formula  symmetry  case  experiment  method  remark  result
CuO  P4_2/mmc, #131  (001) biaxial strain, ε = +1%  unstrained CuO (C2/c): density 6.4 g/cm³ (293 to 298 K)  DFT (PBE)  -  unit-cell parameter a 2.988 Å; unit-cell edge length c 5.141 Å; theoretical density 5.756 g/cm3; average nearest-neighbor distance ⟨d_NN⟩ 1.971 Å; smallest first-neighbour distance of copper 1.971 Å; maximum first-shell Cu–neighbour separation r_max 1.971 Å
ordered In0.25Al0.75N  Cm, #8  uniaxially strained by +1.5% along [010]  -  DFT (r2SCAN)  -  unit-cell parameter a 11.73 Å; unit-cell edge length b 3.250 Å; unit-cell edge length c 5.548 Å; theoretical density 4.469 g/cm3; average nearest-neighbor distance ⟨d_NN⟩ 1.921 Å; smallest first-neighbour distance of nitrogen 1.855 Å
ordered GaTe0.5Se0.5  P-3m1, #164  (0001) biaxial strain, ε = +1.2%  -  PBE+D3(BJ)  -  unit-cell parameter a 3.981 Å; unit-cell edge length c 32.33 Å; theoretical density 5.181 g/cm3; average nearest-neighbor distance ⟨d_NN⟩ 2.524 Å; smallest first-neighbour distance of tellurium 2.652 Å; maximum first-shell Te–neighbour separation r_max 2.653 Å
CoZnOS  P3m1, #156  (0001) biaxial strain, ε = -2.4%  -  DFT (PBEsol)  -  unit-cell parameter a 3.356 Å; unit-cell edge length c 5.807 Å; theoretical density 5.052 g/cm3; average nearest-neighbor distance ⟨d_NN⟩ 2.027 Å; smallest first-neighbour distance of sulfur 2.218 Å; maximum first-shell S–neighbour separation r_max 2.241 Å
GdPdSn  Pnma  -  a = 7.254, b = 4.608, c = 7.925 Å (diffraction, on the paper's own axes)  PBE+U  -  unit-cell parameter a 7.344 Å; unit-cell edge length b 4.665 Å; unit-cell edge length c 8.025 Å
Ge8SSe4Te3  Pm, #6  uniaxially strained by +1.5% along [010]  -  rev-vdW-DF2  -  unit-cell parameter a 8.523 Å; unit-cell edge length b 4.089 Å; unit-cell edge length c 11.53 Å; theoretical density 5.420 g/cm3; average nearest-neighbor distance ⟨d_NN⟩ 2.614 Å; smallest first-neighbour distance of germanium 2.417 Å
Ge2HfTiO6  I4mm  at 6 GPa  -  DFT (r2SCAN)  -  unit-cell parameter a 5.448 Å; unit-cell edge length c 8.270 Å; theoretical density 6.327 g/cm3; average nearest-neighbor distance ⟨d_NN⟩ 1.950 Å; average Ti-site bond length (6 nearest neighbors) 1.958 Å
AgSn2  P6/mmm, #191  external pressure of 6 GPa  -  DFT (PBE)  -  unit-cell parameter a 5.139 Å; unit-cell edge length c 2.978 Å; theoretical density 8.415 g/cm3; average nearest-neighbor distance ⟨d_NN⟩ 2.971 Å; smallest first-neighbour distance of tin 2.967 Å; maximum first-shell Sn–neighbour separation r_max 3.320 Å
Nb2N2O  I4/mmm, #139  external pressure of 4.5 GPa  -  DFT (PBEsol)  -  unit-cell parameter a 3.969 Å; unit-cell edge length c 9.766 Å; theoretical density 4.962 g/cm3; average nearest-neighbor distance ⟨d_NN⟩ 1.955 Å; average Nb-site bond length (5 nearest neighbors) 2.026 Å
CaCdPb  P-62m, #189  uniaxially strained by +1% along [1-100]  -  DFT (PBEsol)  -  unit-cell parameter a 7.722 Å; unit-cell edge length c 4.719 Å; theoretical density 7.401 g/cm3; average nearest-neighbor distance ⟨d_NN⟩ 3.065 Å; smallest first-neighbour distance of calcium 3.282 Å; maximum first-shell Ca–neighbour separation r_max 3.989 Å
Ba4CuCrO6  Cmcm, #63  -  -  PBE+U  -  unit-cell parameter a 12.89 Å; unit-cell edge length b 5.836 Å; unit-cell edge length c 11.79 Å
TaIrO4  P2_1/c, #14  external pressure of 20 GPa  -  DFT (r2SCAN)  -  unit-cell parameter a 4.902 Å; unit-cell edge length b 4.859 Å; unit-cell edge length c 4.876 Å; theoretical density 12.50 g/cm3; average nearest-neighbor distance ⟨d_NN⟩ 1.979 Å; smallest first-neighbour distance of tantalum 1.964 Å
Gd3Ru6B2Sn2  P-62m, #189  -  -  PBE+U  -  unit-cell parameter a 6.983 Å; unit-cell edge length c 5.621 Å
LaScO3  P3m1, #156  -  LaScO3 (perovskite, Pnma): density 5.786 g/cm³ (from unit-cell volume)  DFT (r2SCAN)  -  unit-cell parameter a 3.697 Å; unit-cell edge length c 5.865 Å; theoretical density 5.545 g/cm3; average nearest-neighbor distance ⟨d_NN⟩ 2.195 Å; smallest first-neighbour distance of scandium 2.001 Å; maximum first-shell Sc–neighbour separation r_max 2.145 Å
PtZnO2  P4/nmm, #129  -  -  rev-vdW-DF2  -  unit-cell parameter a 4.001 Å; unit-cell edge length c 6.185 Å; theoretical density 9.809 g/cm3; average nearest-neighbor distance ⟨d_NN⟩ 2.061 Å; smallest first-neighbour distance of oxygen 2.048 Å; maximum first-shell O–neighbour separation r_max 2.099 Å
4H-SiC  P6_3mc, #186  -  a = 3.08 Å (4H, may contain about 1 at% Al, X-ray diffraction), density 3.21 g/cm³ (4-layer polytype, ceramic, sintered, mixed 4H/6H, powder with 0.6 wt% O)  DFT (PBEsol)  -  unit-cell parameter a 3.078 Å; unit-cell edge length c 10.08 Å; theoretical density 3.221 g/cm3; average nearest-neighbor distance ⟨d_NN⟩ 1.885 Å
bixbyite In2O3  Ia-3  -  a = 10.117 Å (bixbyite), density 7.18 g/cm³ (bcc)  DFT (PBE)  -  unit-cell parameter a 10.30 Å; theoretical density 6.755 g/cm3; average nearest-neighbor distance ⟨d_NN⟩ 2.170 Å
LaAlO3  Imma, #74  -  LaAlO3 (rhombohedral perovskite, R-3c): density 6.51 g/cm³  DFT (PBEsol)  -  unit-cell parameter a 5.339 Å; unit-cell edge length b 7.538 Å; unit-cell edge length c 5.362 Å; theoretical density 6.583 g/cm3; average nearest-neighbor distance ⟨d_NN⟩ 2.010 Å; smallest first-neighbour distance of aluminum 1.899 Å
ordered Ge0.5Si0.5O2  P2_1, #4  (001) biaxial strain, ε = +1.6%  -  DFT (PBEsol)  -  unit-cell parameter a 5.079 Å; unit-cell edge length b 5.118 Å; unit-cell edge length c 7.030 Å; theoretical density 2.993 g/cm3; average nearest-neighbor distance ⟨d_NN⟩ 1.665 Å; smallest first-neighbour distance of germanium 1.741 Å
PbGeF8  C2/m  -  -  PBE+D3(BJ)  doubtful  unit-cell parameter a 9.121 Å
ordered GaP0.375As0.625  P2, #3  uniaxially strained by -0.75% along [100]  -  DFT (r2SCAN)  -  unit-cell parameter a 7.840 Å; unit-cell edge length b 5.599 Å; unit-cell edge length c 8.812 Å; theoretical density 4.912 g/cm3; average nearest-neighbor distance ⟨d_NN⟩ 2.392 Å; smallest first-neighbour distance of phosphorus 2.365 Å
CrNbS4  P-6m2  at 2 GPa  -  rVV10  doubtful  unit-cell parameter a 3.220 Å; unit-cell edge length c 11.83 Å; theoretical density 4.269 g/cm3; average nearest-neighbor distance ⟨d_NN⟩ 2.408 Å; smallest first-neighbour distance of niobium 2.467 Å; maximum first-shell Nb–neighbour separation r_max 2.467 Å
TaVWN3  Amm2, #38  -  -  DFT (r2SCAN)  -  unit-cell parameter a 2.808 Å; unit-cell edge length b 2.862 Å; unit-cell edge length c 14.80 Å; theoretical density 12.78 g/cm3; average nearest-neighbor distance ⟨d_NN⟩ 2.151 Å; smallest first-neighbour distance of tantalum 2.158 Å
La2ScInO6  P2_1/c, #14  -  -  DFT (PBEsol)  -  unit-cell parameter a 5.668 Å; unit-cell edge length b 5.853 Å; unit-cell edge length c 9.907 Å; theoretical density 6.571 g/cm3; average nearest-neighbor distance ⟨d_NN⟩ 2.154 Å; lattice angle β of the conventional cell 124.9 °